DFT results

Task: estimate the r2SCAN meta-GGA result for NiSbS (P2_13, #198) (remark: metallic, and in good metals electrons carry most of the heat).
Answer: bulk over shear modulus 1.80, longitudinal sound speed 5.12 km/s, transverse sound speed 2.90 km/s, mean sound speed 3.22 km/s, Debye temperature 370 K and minimum lattice thermal conductivity 0.90 W/(m K)
Experiment gives it a Debye temperature of 310 K (calorimetric, low-temperature heat capacity).

Q: What does r2SCAN meta-GGA give for NdO3H3 (P6_3/m, #176)?
A: The formation energy is -2.1 eV/atom.
In experiments on it, the formation enthalpy is -2.092 eV/atom (hexagonal, 298 K).